Simulation summary

1. demicheleite-(Br) (bismuth sulfide bromide), ε_biax = +1.2% in the (010) plane: HSE06@PBE calculated smallest direct gap 2.858 eV [experimental value: BiSBr (Pnma): smallest direct gap 2.03 eV (film, photothermal deflection spectroscopy)]
2. Cs₄Mg₂Cd₂Sb₃As [Fmm2], P = 1.5 GPa: TASK calculated smallest direct gap 1.421 eV